When Cu2HgSnSe4 (I-42m) is measured, the volume is 24.25 Å³/atom (diffraction). According to optB88-vdW, stannite Cu2HgSnSe4 has an average volume per atom of 26 Å^3/atom.
At the DFT-PBEsol level, Pb substituting for Ga (site 4 of 4) in In2Ga4P5Sb (Cm) (1 in 12) shows a substitution energy of 1.8 eV.